Crystal  Space group  Case  experimental value  Method  Result
ScCo4Al8  I4/mmm  -  -  PBEsol  volume 13.5 Å³/atom
BaSrTi2O6  P4/mmm  on the lattice of BaSrHf2O6  BaSrTi2O6 (alloy, Pm-3m): smallest direct gap = 3.96 eV (film, optical transmittance)  r2SCAN  calculated minimum direct energy gap 2.057 eV